First-principles data

Within PET-OMat-S (machine-learned potential), Mg5ZnO6 (Cmmm) (-0.5% biaxial strain in the (001) plane) is found to have a volume per atom of 9.7 A^3/atom.
Within WC, alpha-LiAlO2 (R-3m) (-1% biaxial strain in the (0001) plane) is found to have a strain energy of 2.479 meV per atom and an average in-plane stress (tensile positive) of -4.982 GPa.
Within GGA-PBEsol, Ga3AsSb2 (I-4m2) (+2.4% uniaxial strain along [001]) is found to have a strain energy of 2.927 meV per atom and a uniaxial stress (+ tensile, − compressive) of 1.570 GPa.
Within rev-vdW-DF2, Pt5PdGe2Si (Amm2) is found to have a computed electronic band gap of 0.00 eV.
Within GGA-PBEsol, dizirconium carbide (R-3m) (on the lattice of Ti2C) is found to have a lowest optical phonon frequency at Γ (imaginary shown as negative) of 219.8 cm^-1.
Within GGA-PBE, InAlAsSb (Pmm2) (remark: without LO-TO splitting) is found to have a top zone-centre optical mode of 315 cm^-1.
Ga2AlSb3 (I-4m2) was studied in GGA-PBEsol, where its second-order elastic constant C33 equals 80.77 GPa, its second-order elastic constant C44 equals 38.19 GPa, its Poisson's ratio νH in the Hill approximation equals 0.257, its Vickers hardness (empirical model) equals 4.587 GPa, its longitudinal wave speed cL in a polycrystal equals 4.268 km/s and its polycrystalline transverse sound velocity equals 2.440 km/s.
Within PBE+D3(BJ), InGa2AlS6 (R3) is found to have an E_form of -0.83 eV atom⁻¹.
Experiment gives unstrained PbSe (Fm-3m) a volume of 28.71 Å³/atom (diffraction). B1 lead monoselenide (-0.8% biaxial strain in the (001) plane) was studied in GFN1-xTB (tight binding), where its volume per atom equals 25.6 A^3/atom.
Within GGA-PBE, Ag2CoPb (Fm-3m) (remark: not the ground state) is found to have an E_form of 0.51 eV atom⁻¹.
TiGe3O8 (Cmmm) was studied in GGA-PBEsol, where its static dielectric constant ε0 equals 24.5.
Within LDA, Ga4N2PAs (P3m1) (+2.25% uniaxial strain along [0001], other dimensions held) is found to have an electronic density of states near the Fermi level (within about 0.2 eV) of 0.086 states/eV per atom, a strain energy of 5.777 meV per atom and a uniaxial stress (+ tensile, − compressive) of 4.963 GPa.